When RhPd5Pt6 [Immm] is calculated with DFT-r2SCAN, the nearest neighbours (Pd–Pd) is 2.75 Å, the nearest neighbours (Pt–Pt) is 2.75 Å and the nearest neighbours (Rh–Pd) is 2.75 Å.
We ran r²SCAN+rVV10 on C16H10CuN12 [P-1] and found that its energy above hull is 301 meV/atom, its cohesive energy is 5.19 eV/atom and its density is 1.77 g/cm³.
When CrNi14Ir [Amm2] is calculated with DFT-r2SCAN, the net moment is 0.79 μB/atom.
We ran DFT-r2SCAN on Ti$_2$CrIn [P4/mmm] and found that its energy of formation is -0.14 eV/atom.
When LaMg$_5$Ir$_2$ [Immm] is calculated with DFT-r2SCAN, the calculated band gap is 0.00 eV.
When Rb$_4$AgF$_5$ [I4] is calculated with r²SCAN shifted to the HSE06 gap, the onset of direct absorption at 1 per μm is 5.66 eV, the calculated onset above band gap is 0.91 eV, the onset of direct absorption at 10 per μm is 7.43 eV, the direct absorption at 589 nm is 0.00 per μm and the efficiency of an ideal solar cell 0.5 μm thick by direct absorption is 0.0 %.
When TiTcCoGe [F-43m] is calculated with DFT-r2SCAN, the mean electron mass is 0.88 m_e.
We ran DFT-r2SCAN on La$_2$Pd$_5$Zn [I4mm] and found that its energy of formation is -0.73 eV/atom.
When PbHS [P21/c] is calculated with r²SCAN shifted to the HSE06 gap + SOC, the refractive index at long wavelengths is 2.90, the electronic permittivity is 8.39, the refractive index at 589 nm is 3.66, the birefringence at long wavelengths is 0.715, the birefringence at 589 nm is 1.525 and the onset of direct absorption at 1 per μm is 1.97 eV.
We ran r²SCAN shifted to the HSE06 gap on NaCoMnSe$_3$ [P2$_1$/m] and found that its refractive index at 589 nm (at 48° from a) is 2.65, its refractive index at 589 nm (along b) is 3.17 and its refractive index at 589 nm (at 31° from c) is 2.79.
When Rb$_5$PaSe$_5$ [C2/m] is calculated with r²SCAN+rVV10, the mean Bader basin volume (Rb) is 29.5 Å³, the mean Bader basin volume (Pa) is 21.5 Å³ and the mean Bader basin volume (Se) is 43.3 Å³.
When Ba$_5$Co$_5$O$_{13}$Cl [C2/m] is calculated with r²SCAN+U, the gap slope with pressure is -18.3 meV/GPa, the calculated gap slope with log volume is 2.00 eV, the calculated least direct gap slope with log volume is 1.85 eV, the log moment slope with log volume is 1.11 and the hydrostatic bulk modulus is 109 GPa.
When Tl3InO6 [R-3] is calculated with DFT-r2SCAN, the electrons per atom (filled shells, In 5p) is 0.7, the band centre from the valence band top (filled shells, In 5p) is -2.71 eV, the electrons per atom (filled shells, O 2p) is 4.9 and the band centre from the valence band top (filled shells, O 2p) is -1.82 eV.
When Ca2Y3Pt2 [C2/m] is calculated with DFT-r2SCAN, the interband ε2 (3 eV) is 6.5 and the interband ε2 (5 eV) is 6.7.
We ran r²SCAN+U+rVV10 on Cs$_4$Mn$_3$SnCl$_{12}$ [Im-3m] and found that its distance to the next valence band of its spin is 0.72 eV.
When defect pyrochlore PbTcO$_3$ is calculated with DFT-r2SCAN, the energy of formation is -1.48 eV/atom.
We ran DFT-r2SCAN on Au$_6$InSn [P4/mmm] and found that its permittivity at 633 nm (ε1) is -17 and its permittivity at 633 nm (ε2) is 10.
When FrTi$_2$Cl$_7$ [P2$_1$/m] is calculated with r²SCAN+U+rVV10, the mean spins with what they induce (Ti) is 1 μB.
We ran DFT-r2SCAN on Pd$_3$Au$_2$Al [Cmmm] and found that its energy of formation is -0.47 eV/atom.
When Ca2MgRh2 [P4/mbm] is calculated with DFT-r2SCAN, the interband ε2 (0.5 eV) is 17, the interband ε2 (0.75 eV) is 12, the interband ε2 (1 eV) is 22, the interband ε2 (1.25 eV) is 29, the interband ε2 (1.5 eV) is 26 and the interband ε2 (2 eV) is 19.
When GaTi$_2$V$_2$S$_8$ [Imm2] is calculated with DFT-r2SCAN, the field gradient Vzz (Ga) is 1.42 ×10²¹ V/m², the field gradient's asymmetry (Ga) is 0.98, the quadrupole coupling size (Ga) is 5.87 MHz, the highest NQR line (Ga) is 3.37 MHz, the field gradient Vzz (Ti) is -1.95 ×10²¹ V/m² and the field gradient's asymmetry (Ti) is 0.35.
When NH$_4$NaLi$_2$(SO$_4$)$_2$ [C2] is calculated with DFT-r2SCAN, the electron density of states mass is 0.60 m_e, the effective density of conduction states at 300 K is 1.2e+19 per cm³, the distance to the next conduction band is 0.55 eV, the hole mass is 15 m_e, the hole density of states mass is 14 m_e and the effective density of valence states at 300 K is 1.3e+21 per cm³.
When MgCrF$_6$ [R-3] is calculated with r²SCAN+U, the elastic constant (C11) is 65.5 GPa, the elastic constant (C12) is -18.2 GPa, the elastic constant (C13) is 25.0 GPa, the elastic constant (C33) is 102 GPa, the elastic constant (C44) is 53.1 GPa and the elastic constant (C14) is -23.8 GPa.
When Zr$_4$InC$_2$Bi [P-6m2] is calculated with DFT-r2SCAN, the states at Fermi level with spin-orbit coupling is 0.28 per eV per atom.
We ran r²SCAN+rVV10 on Cs$_2$O$_2$ [Immm] and found that its electrons per atom (filled shells, Cs 5p) is 5.9, its band centre from the valence band top (filled shells, Cs 5p) is -8.93 eV, its electrons per atom (filled shells, O 2p) is 4.7 and its band centre from the valence band top (filled shells, O 2p) is -2.86 eV.
We ran r²SCAN+rVV10 on Sr$_7$TeI$_{12}$ [R-3] and found that its energy of formation is -1.92 eV/atom.
We ran DFT-r2SCAN on Na3HfV2Se6 [C2/m] and found that its distance to the next valence band of its spin is 0.00 eV.
We ran r²SCAN+rVV10 on SbOF [P2$_1$/c] and found that its volume is 15.2 Å³/atom. In the lab, SbOF (Pnma) shows a volume of 16.62 Å³/atom (diffraction).
We ran r²SCAN shifted to the HSE06 gap on Li$_2$HoSbS$_4$ [P2/m] (remark: 4f levels left out) and found that its calculated onset above band gap is 0.47 eV, its onset of direct absorption at 10 per μm is 3.14 eV, its direct absorption at 589 nm is 0.00 per μm and its efficiency of an ideal solar cell 0.5 μm thick by direct absorption is 9.6 %.
When C$_{21}$H$_{15}$BrO [Cc] is calculated with r²SCAN+rVV10, the mean Bader charge (C) is 0.01 e, the mean Bader charge (H) is 0.07 e, the mean Bader charge (O) is -1.19 e and the mean Bader charge (Br) is -0.09 e.
When Cs2LaCeS4 [P2/m, monoclinic] is calculated with r²SCAN+rVV10, the distance to the next valence band of its spin is 1.95 eV and the distance to the valence top of the other spin is 2.03 eV.
We ran r²SCAN+rVV10 on orthorhombic PbBr$_2$ and found that its gap slope with pressure is 26.0 meV/GPa, its calculated gap slope with log volume is -0.69 eV, its calculated least direct gap slope with log volume is -0.76 eV and its hydrostatic bulk modulus is 26.5 GPa.